Simulation summary

PET-MAD-S 1.6+D3(BJ) (machine-learned potential) gives beta-cristobalite O2Si (I-42d, tetragonal) a volume of 15 Å³ per atom. Experimentally, O2Si (P3221) has a volume of 12.56 Å³/atom (diffraction).
GAM gives ZrNi3B (Pm-3m) a volume of 12 Å³ per atom.
HSE03 predicts that Mg3SeTe3Zn (Pm, monoclinic) has a volume of 31 Å³ per atom.
DFT-r2SCAN gives As3Au4Ba2Ca2P (Cm, monoclinic) a volume of 24 Å³ per atom.
PET-MAD-S 1.6 (machine-learned potential) gives CaCdMgSi2 (I-4m2, tetragonal) a volume of 21 Å³ per atom.
DFT-PBEsol gives Al2Bi3Ga3Sb2 (C2, monoclinic) (+0.8% biaxial strain in the (001) plane) a volume of 31 Å³ per atom.
DFT (LDA) predicts that α-GeSe (Pnma) (+0.5% uniaxial strain along [010]) has a volume of 22 Å³ per atom. Measurements on unstrained GeSe (Pnma) find a volume of 22.57 Å³/atom (diffraction).
DFT-HSE06 gives AsB3P4Sb2 (R3m, rhombohedral) a volume of 18 Å³ per atom.
DFT-r2SCAN gives herzenbergite (SSn) (+1% biaxial strain in the (100) plane) a volume of 26 Å³ per atom. Measurements on unstrained SSn (Pnma) find a volume of 24.31 Å³/atom (diffraction).
SG4 predicts that Cu2In2Pt2TiZr (P-4m2, tetragonal) has a volume of 16 Å³ per atom.
DFT-PBEsol predicts that AgHf (P21/m, monoclinic) (remark: doubtful: it relaxed to a cell whose proportions differ from the given one's by over 8%) has a volume of 19 Å³ per atom.
OFR2 gives Cl6CsLi4Rb (C2/m, monoclinic) a volume of 23 Å³ per atom.
DFT-r2SCAN gives Sc3In3Al2N8 (P2/m) a volume of 11 Å³ per atom.
DFT-PBEsol predicts that AlCoCuTi (Pmmm, orthorhombic) has a volume of 13 Å³ per atom.
DFT-HSE06 predicts that GeSn (I212121, orthorhombic) has a volume of 29 Å³ per atom.
DFT-HSE06 predicts that LuWO4 (Cmmm) has a volume of 13 Å³ per atom.
HSEsol predicts that Ga3NPSb (P3m1, trigonal) has a volume of 19 Å³ per atom.
DFT-HSE06 predicts that As2CaSrZn (Cmc21, orthorhombic) (+0.8% biaxial strain in the (100) plane) has a volume of 26 Å³ per atom.
DFT-r2SCAN gives Ag2Se2Sr (P-3m1, trigonal) a volume of 25 Å³ per atom.
PET-OMAD-S (machine-learned potential) gives PtRu7 (P-6m2, hexagonal) a volume of 14 Å³ per atom.
DFT-r2SCAN predicts that Ge4TaV (C2/m, monoclinic) has a volume of 15 Å³ per atom.
DFT-r2SCAN gives CdSe3Zn2 (P3m1, trigonal) (at 4.5 GPa) a volume of 23 Å³ per atom.
DFT-PBEsol predicts that trirutile-type Bi2MgO6 (+3% uniaxial strain along [001]) has a volume of 13 Å³ per atom.
DFT-r2SCAN predicts that Al3N3O4Si2 (I-4m2, tetragonal) has a volume of 9 Å³ per atom.
PET-OMAD-S (machine-learned potential) predicts that BaSrTe2 (P4/mmm, tetragonal) (at 1 GPa) has a volume of 38 Å³ per atom.
DFT-r2SCAN gives AsBe4Na4P3 (I4mm, tetragonal) a volume of 16 Å³ per atom.
optB88-vdW gives Cu2S4V (P-42m, tetragonal) (+0.8% biaxial strain in the (001) plane) a volume of 21 Å³ per atom.
HSE06+D3 predicts that Br3I (P-1, triclinic) (at 2 GPa) has a volume of 32 Å³ per atom.
DFT-PBEsol predicts that Ge4Si7Sn (P3m1, trigonal) has a volume of 22 Å³ per atom.
DFT-PBEsol gives Fe2MnPd (I4/mmm, tetragonal) (remark: not the ground state) a volume of 13 Å³ per atom.
DFT (LDA) gives KO2Y (P63/mmc, hexagonal) a volume of 15 Å³ per atom.
PET-OMAD-S (machine-learned potential) predicts that Cs2SnCl4Br2 (C2/m) has a volume of 33 Å³ per atom.